Computed values

| Formula | Space group | System | Theory | Remark | Calculated electronic band gap [eV] | experiment |
|---|---|---|---|---|---|---|
| 2H-WS2 | P63/mmc | +1.5% uniaxial strain along [11-20] | HSE06+D3(BJ) | - | 1.53 | unstrained WS2 (2H, P63/mmc): band gap 1.4 eV (bulk, indirect) |
| Mg2HgZnTeS3 | Cm, monoclinic | - | M06-2X | - | 4.53 | - |
| SrLaNaSSe2 | Cmcm | - | HISS+SOC | - | 2.78 | - |
| Cd2STe | Pmn21 | at 1.5 GPa | r2SCAN+D3(BJ)+SOC | - | 0.85 | - |
| SnB2O3Br2 | P31m | - | HSE06 hybrid DFT | - | 1.20 | - |
| Nb5Ru | P4/mmm, tetragonal | uniaxial strain ∥ [100]: +0.8% | DFT (PBEsol) | - | 0.00 | - |
| Ta3NbMn2 | Fmm2, orthorhombic | - | DFT (PBEsol) | - | 0.00 | - |
| Sc4Al3GaO12 | P-1, triclinic | - | B3LYP | - | 6.83 | - |
| SrTa2O6 | P-31m, trigonal | - | GLLB-SC | - | 7.05 | SrTa2O6 (Pnma): band gap 4.4 eV (powder, diffuse-reflection absorption spectroscopy) |
| NaLuPoTe | R3m, rhombohedral | periodic 1/1 multilayer | DD-r2SCANH | - | 2.11 | - |
| P2OSeS | P1, triclinic | using the As2OSeS cell parameters | MS1 | doubtful: the cells may differ in a second way, such as a distortion that only some of them made, so their differences needn't come from the stated change | 1.99 | - |
| La6Te4SO | C2/m, monoclinic | pressurized to 2 GPa | HSE06 hybrid DFT | - | 0.00 | - |
| Mg4SnSiO8 | F-43m, cubic | - | optB86b-vdW | - | 3.14 | - |
| Ga3PAs2 | I-4m2, tetragonal | ε_biax = +2.4% in the (001) plane, all other strains zero | LMBJ | - | 1.50 | - |
| CsAlSeS | Ama2, orthorhombic | uniaxial strain ∥ [001]: +0.5% | HSE06 hybrid DFT | - | 3.90 | - |
| GaVO4 | I41/a, tetragonal | - | HISS | - | 4.92 | - |
| CuMgZnAlS4 | I-4, tetragonal | - | r2SCAN+D3(BJ)-ATM | - | 2.52 | - |
| Pt2RhCu3 | P4/mmm, tetragonal | - | HSE06 hybrid DFT | - | 0.00 | - |
| B2NP | Pmn21, orthorhombic | pressurized to 12 GPa | HSE06 hybrid DFT | - | 1.03 | - |
| Sr2PdH4 | I4/mmm, tetragonal | - | HSE06 hybrid DFT | - | 1.29 | - |
| Ga2AlInAs3Sb | Cm, monoclinic | ε_biax = -1% in the (100) plane | revTPSS | - | 0.49 | - |
| cubic CaFeO3 | Pm-3m, cubic | using the SrFeO3 cell parameters | DFT-LDA | - | 0.00 | - |
| SrS2 | C2/c, monoclinic | - | HSE06 hybrid DFT | - | 2.52 | SrS2 (C2/c): band gap 2.47 eV (nanostructure, diffuse reflectance) |
| NaAlSn2O6 | R3, rhombohedral | - | DFT-LDA | - | 2.06 | - |
| MnSnF6 | P-1, triclinic | using the CuSnF6 cell parameters | DFT (PBEsol) | - | 0.75 | - |
| Pt2Se2ClF3 | P1, triclinic | - | HSE06 hybrid DFT | - | 2.54 | - |
| KPt2As2 | I4/mmm | - | DFT-LDA | - | 0.00 | - |
| SrZn2 | P6/mmm, hexagonal | - | HSE06 hybrid DFT | - | 0.00 | - |
| MgLa2GeO6 | R-3, rhombohedral | - | TPSS | - | 4.58 | - |
| RbKNaAs | F-43m, cubic | using the RbKNaSb cell parameters | HSE06 hybrid DFT | - | 0.60 | - |
| AlB3N4 | P-43m, cubic | uniaxial strain ∥ [111]: +1.5% | CAM-B3LYP | - | 8.31 | - |
| Ba2AlTaO6 | Pmmm, orthorhombic | using the Pb2AlTaO6 cell parameters | HISS | - | 3.07 | - |